DFT results

* body-centered cubic niobium metal, at a pressure of 2 GPa: BLYP bulk modulus B 169 GPa; vs experiment: Nb (Im-3m) at ambient pressure: bulk modulus 170 GPa (polycrystal, 293 K)
* F6 K3 Sc1 in Fm-3m, in the K3FeF6 lattice: PBEsol mean NN distance 2.255 Å, mean distance d_avg of the 6 nearest atoms from the Sc site 1.988 Å
* Al1 Ga1 N2 in R-3m, in the ScGaN2 lattice: PBE stiffness matrix element C11 257.0 GPa, stiffness matrix element C12 58.80 GPa, stiffness matrix element C13 -12.87 GPa, stiffness matrix element C33 364.6 GPa, stiffness matrix element C44 -133.5 GPa
* As1 Ga4 Sb3 in P-43m, -2% strain applied along the [001] axis: SevenNet-l3i5 (machine-learned potential) energy relative to the unstrained structure 1.361 meV atom⁻¹, stress along the uniaxial loading direction (positive for tension) -0.766 GPa
* yttrium orthoaluminate (YAlO3) in R-3c, +1.5% (0001) biaxial strain: r²SCAN energy relative to the unstrained structure 6.891 meV atom⁻¹, half-trace of the in-plane stress tensor (compression negative) 7.475 GPa
* As1 Ga1 P1 Tl1 in Pmm2, -1% strain applied along the [001] axis: HSE06 (remark: doubtful: the step to a band edge, which was taken from another method's bands, may not hold here) calculated energy band gap 0.00 eV
* Cd1 N2 Si1 in R3m, in the ZnSiN2 lattice: PET-OMat-S (machine-learned potential) (remark: without LO-TO splitting) top zone-centre optical mode 1189 cm⁻¹
* Mn4 Se1 Te3 in P-6m2: PBE (remark: not the ground state) net magnetic moment μ 1.97 Bohr magnetons per atom
* Gd1 Na1 O6 Si2 in P-1: PBE+U cell volume per atom 14.9 Å³/atom
* As1 O4 P1 in Pnma, -2% (100) biaxial strain: r2SCAN+D3(BJ) electron effective mass m* 1.18 m₀
* Ge1 O8 Ti2 Zr1 in P-4m2: PBE calculated energy band gap 1.82 eV
* Cu1 Fe1 O6 V2 in R3: PBE+U length of lattice vector a 5.090 Å, lattice constant c 13.97 Å
* In1 S1 Se1 Tl1 in R3m: SevenNet-l3i5 (machine-learned potential) (remark: without LO-TO splitting) top zone-centre optical mode 211 cm⁻¹
* As2 B3 Ga3 Sb4 in Cm: PBE+D3(BJ) cell volume per atom 21.5 Å³/atom
* Hf1 Mo2 N6 Ti2 Zr1 in Pm, -1% (001) biaxial strain: r²SCAN length of lattice vector a 5.363 Å, b-axis length 3.037 Å, lattice constant c 7.711 Å, mass density 8.480 g cm⁻³, mean NN distance 2.109 Å, smallest first-neighbour distance of zirconium 2.179 Å
* Si3CGe2 in Imm2, +1% uniaxial strain along [010]: GFN1-xTB (tight binding) calculated energy band gap 0.00 eV
* fcc tungsten: r2SCAN+rVV10 cell volume per atom 16.0 Å³/atom; vs experiment: W (Im-3m): volume 15.85 Å³/atom (diffraction)
* zirconium diselenide (ZrSe2), 2D form: r2SCAN+rVV10 (remark: doubtful: it includes the strain energy of another functional's geometry) E_f -1.49 eV/atom
* MgZn5O6 in Cm, -0.75% biaxial strain in the (001) plane: PBEsol calculated lowest direct band-gap energy E_dir 1.228 eV
* beta-silicon nitride in P6_3/m: PBE+D3 calculated lowest direct band-gap energy E_dir 4.522 eV; vs experiment: Si3N4 (γ, spinel, Fd-3m): band gap 5.05 eV
* indium monotelluride (InTe) in C2/m: LDA calculated energy band gap 0.00 eV; vs experiment: InTe (I4/mcm): band gap 0.22 eV (polycrystal, optical absorption)
* Hf2InC MAX phase in P63/mmc, +4.5% biaxial strain in the (0001) plane, other dimensions held: PBE (remark: doubtful) energy relative to the unstrained structure 69.17 meV atom⁻¹
* Cd1 Mg6 Se8 Zn1 in Cmmm, -0.5% (100) biaxial strain: HSE06@PBE calculated lowest direct band-gap energy E_dir 1.168 eV
* sodium silicide (NaSi) in C2/c: PET-MAD-S 1.6 (machine-learned potential) cell volume per atom 23.4 Å³/atom; vs experiment: volume 24.23 Å³/atom (293 K, diffraction)